Computed values

When MoPt7N16 (P1) (close pair) is calculated with r2SCAN+D3(BJ), the net spin magnetic moment per cell is 2.001 μB and the largest atomic spin magnetic moment is 0.653 μB.
When the Zr4NiS8 (100) surface (C2/m) (4.2 Å film) is calculated with r2SCAN, the density of electronic states g(E) within roughly 0.2 eV on either side of the Fermi level is 0.428 states/eV per atom.
When Ge6TeSe2S3 (P1) is calculated with PBEsol+SOC (remark: doubtful: it includes the strain energy of another functional's geometry), the ΔE_f is -0.22 eV/atom.
We ran r2SCAN on the point defect Sc_{Ca} (site 3 of 3) in calcium metagermanate wollastonite (P-1) (1 in 6) and found that its substitution energy is 1.20 eV.
We ran LDA on a neutral Sn-on-Ge antisite (site 2 of 2) in SnGe5N8 (I-4) (28-atom cell, from the pure elements) (remark: doubtful: it includes the strain energy of another functional's geometry) and found that its E_f is 0.37 eV.
When Hf substituting for Ta in Ta2AlC MAX phase (P63/mmc) (1 in 16) is calculated with BEEF-vdW, the density of electronic states g(E) within roughly 0.4 eV on either side of the Fermi level is 0.309 states/eV per atom.
When SiSSe (P2_1/c) is calculated with rev-vdW-DF2, the atomic volume is 24.9 Å³/atom.
When BaAg2Al (R-3m) is calculated with MACE-MPA-0 (machine-learned potential), the ΔE_f is -0.25 eV/atom.
We ran PBEsol on InAsS3Se (P1) and found that its atomic volume is 25.7 Å³/atom.
When the point defect V_{In}^0 (site 2 of 2) in CsYIn2Br6 (R3) (30-atom cell) is calculated with r2SCAN, the calculated maximum bandgap in the neighbourhood of the Fermi energy is 2.017 eV and the calculated energy separation between the highest filled and lowest empty states is 0.616 eV.
When the TaPt2 (110) surface (I4/mmm) (9.5 Å film) is calculated with r2SCAN+SOC, the density of electronic states g(E) within roughly 0.2 eV on either side of the Fermi level is 0.528 states/eV per atom.
We ran r2SCAN on the point defect V_{N}^0 (next to 3 Hf and 3 Zr) in Hf3ZrC3N (Cm) (48-atom cell, from the pure elements) (remark: doubtful) and found that its E_f is 3.43 eV.
We ran PBEsol on a film, in (010) orientation, of MgCdS2 (about 13 Å thick) and found that its valence band maximum below the vacuum level is 5.31 eV.
We ran HSE06 on Se substituting for S (site 1 of 3) in Ag2CdSiS4 (Pmn21) (1 in 16) and found that its calculated maximum bandgap in the neighbourhood of the Fermi energy is 2.120 eV and its calculated energy separation between the highest filled and lowest empty states is 2.120 eV. In the lab, undoped Ag2CdSiS4 (Pmn21) shows a band gap of 2.56 eV (powder, diffuse reflectance).
We ran HSE06 on Sc5SiS4 (I4/m) and found that its calculated VBM–CBM gap is 0.00 eV.
When the (101) surface of Li4SSe (P4/mmm) (16.7 Å film) is calculated with vdW-DF2, the valence band maximum below the vacuum level is 4.87 eV.
We ran r2SCAN on the point defect W_{Ta}^0 (next to 7 Ta and 1 W) in Ta5W2 (R-3m) (28-atom cell, W-rich) and found that its E_f is -0.33 eV.
When Sn3BiTe4 (R-3m) is calculated with LDA, the density of electronic states g(E) within roughly 0.2 eV on either side of the Fermi level is 0.558 states/eV per atom.
When the In3AlO6 (11-20) surface (P-6m2) (6.8 Å film) is calculated with HSE06, the average nearest-neighbour interatomic distance is 1.965 Å, the geometric slab thickness excluding atomic radii is 5.805 Å and the closest atom–atom distance is 1.757 Å.
When the point defect B_{Ga} in GaAl2Sb3 (Cc) (1 in 6) is calculated with r2SCAN, the a is 7.491 Å, the lattice constant b is 12.98 Å, the unit-cell edge length c is 7.478 Å, the mean distance between the dopant and its 4 nearest neighbours is 2.364 Å and the relative change in mean atomic volume is -2.351 %.
When the point defect Hf_{Ca}^0 (site 1 of 2) in Ca2HfZrSb4 (P2/m) (32-atom cell) is calculated with r2SCAN, the density of electronic states g(E) within roughly 0.4 eV on either side of the Fermi level is 0.293 states/eV per atom.
When the point defect V_{Zr}^0 (next to 7 Cu) in Zr4CoCu3 (Pmm2) (32-atom cell) is calculated with LDA, the density of electronic states g(E) within roughly 0.4 eV on either side of the Fermi level is 0.993 states/eV per atom.
We ran r2SCAN+SOC on the (100) surface of BaAl2S4 (P4/nbm) (15.3 Å film) and found that its valence band maximum below the vacuum level is 6.48 eV.
When the β-wolfram (311) surface (4.4 Å film) is calculated with r2SCAN+SOC (remark: doubtful: it includes the strain energy of another functional's geometry), the surface energy per unit area is 3.72 J m-2. Experimentally, W (bcc, Im-3m) has a mean surface energy of 2.8 J/m².